First-principles data

HgNTh<sub>3</sub> (space group No. 221) / DFT (r2SCAN) / formation energy ΔE<sub>cp</sub> relative to the most competing phases 65 meV/atom / density of states at the Fermi level 0.88 per eV per atom
calcite-type indium(III) borate / hybrid DFT (HSE06) / volume per atom 10.5 A^3/atom [experiment: volume 10.36 Å³/atom (296 K, diffraction)]